Ge5Si9 (#160), Sn_Ge center (site 4 of 5), 1 in 15 | HSE06@PBE (remark: doubtful) | computed widest gap near the Fermi level: 0.771 eV
Ga2TeS (#160), ultrathin sheet, 2 layers | r²SCAN+D3(BJ) | hole mass (harmonic mean over directions): 0.192 m_e
wurtzite-derived magnesium germanium nitride | DFT (PBEsol) | lattice constant a: 5.499 Å | lattice constant b: 6.620 Å | lattice constant c: 5.174 Å | density: 4.407 g/cm³ | mean distance to the nearest neighbour: 1.913 Å | mean distance from Ge to its 4 nearest neighbours: 1.867 Å; vs lab value: a = 5.494, b = 6.611, c = 5.166 Å (wurtzite-derived orthorhombic, powder, on the paper's own axes), density = 4.41 g/cm³ (X-ray density, X-ray powder diffraction)
magnesium aluminum hydride (#164), ultrathin sheet, 1 layer | SCAN | electron affinity: 2.83 eV
B2 RhSc (#221), (110)-oriented surface, 13.5 Å film | r2SCAN meta-GGA (remark: doubtful) | surface energy: 1.72 J/m2
W4Ge3Si5 (#38), Sn_Ge center (site 2 of 3), 1 in 6 | r²SCAN+SOC (remark: doubtful: it includes the strain energy of another functional's geometry) | substitution energy: 1.18 eV
magnesia, (10-10) thin film, about 12 Å thick, with Zn for the outermost Mg | r2SCAN meta-GGA | computed band gap: 2.66 eV
Al4PAs2Sb (Cm), (010) surface, 4.1 Å film | DFT (PBEsol) | computed band gap: 1.79 eV
Hg8SeS3Te4 (#156) | DFT-LDA | formation energy: -0.14 eV/atom
Cu2O (Pn-3m), (111) surface, 12.1 Å film | r2SCAN meta-GGA | electron affinity: 4.13 eV; vs lab value: Cu2O (Pn-3m): electron affinity = 3.1 eV (approximate value)
zirconium titanate (#5), (100)-oriented surface, 9.7 Å film | DFT (PBE) | electron affinity: 4.57 eV
InSc4N5 (#71), (010)-oriented surface, 9.0 Å film | DFT-LDA | electron affinity: 3.57 eV
TiZrN2 (#166), W_Ti center, 1 in 7 | DFT (PBEsol) (remark: doubtful: it includes the strain energy of another functional's geometry) | substitution energy: 3.32 eV
fcc cobalt | DFT (PBEsol) | density of states within about 0.2 eV of the Fermi level: 1.144 states/eV per atom | mean Fermi velocity: 3.727 10⁵ m/s | spin polarisation near the Fermi level: -73.64 % | largest spin moment on one atom: 1.586 μB; vs lab value: Co (cubic close-packed (fcc), nanocrystalline, Fm-3m): ordered moment = 1.8 μB (film, 21.6 nm, for Co, 300 K, SQUID magnetometry)
Ga2InAs2Sb (#8), Zn_Ga center, under -1% of biaxial strain in the (001) plane (on the ordered crystal's own axes), 1 in 10 | DFT-LDA (remark: doubtful: it includes the strain energy of another functional's geometry) | substitution energy: 0.57 eV
alpha-silicon nitride (#159), Ge_N center (site 2 of 4), 1 in 16 | HSE06 hybrid DFT (remark: doubtful) | net spin moment of the cell: 0.000 μB | largest spin moment on one atom: 0.000 μB
In2NSb (#160), (11-20)-oriented surface, 5.8 Å film | DFT (PBEsol) | work function: 4.48 eV
SnGe (#51), neutral Sn_Ge center, 32-atom cell, Ge-rich | SevenNet-l3i5 (machine-learned potential) | formation energy: 0.00 eV
HgLiNa (#187) | LAK | density of states within about 0.4 eV of the Fermi level: 0.461 states/eV per atom
SnGe5Si2 (#156), neutral V_Sn center, 32-atom cell, from the pure elements | PET-MAD-S 1.6 (machine-learned potential) | formation energy: 1.92 eV
protactinium diantimonide (#129), (100)-oriented surface, 6.4 Å film | DFT (PBEsol) | work function: 3.88 eV
Al12Nb (#204), Ga_Al center, 1 in 24 | DFT (PBEsol) | substitution energy: -0.03 eV
In4Sb3P (P-43m) | DFT-LDA (remark: doubtful) | transverse speed of sound in a polycrystal: 1.838 km/s | elastic Debye temperature: 194.6 K
tetragonal LaC2 (I4/mmm), S substituting for C, 1 in 16 | DFT (PBEsol) | substitution energy: -1.02 eV
Al4Ga2AsPSb4 (#156) | DFT (PBE) | volume: 27.3 Å³/atom
Ni2GeSi (#11) | r2SCAN meta-GGA (remark: doubtful: it includes the strain energy of another functional's geometry) | formation energy: -0.36 eV/atom
Ti2ZrHfO8 (#44) | DFT (PBEsol) | computed band gap: 2.34 eV
NiFeB (#46), neutral Ni_Fe center, 24-atom cell | DFT (PBEsol) | mean outward shift of the defect site's first shell of neighbours: 0.002 Å | largest shift of a host atom: 0.039 Å
Sr2F3Cl (#160) | PET-MAD-S 1.6 (machine-learned potential) | volume: 20.0 Å³/atom
Pb2SSe (#156), (11-20)-oriented surface, 4.2 Å film | DFT-LDA | ionization energy: 4.99 eV
α-lead(II) fluoride | CHGNet 0.3.0 (machine-learned potential) | volume: 16.9 Å³/atom; vs lab value: volume = 16.01 Å³/atom (diffraction)
MnYSi (#129), (100)-oriented surface, 9.7 Å film | r2SCAN meta-GGA | computed band gap: 0.00 eV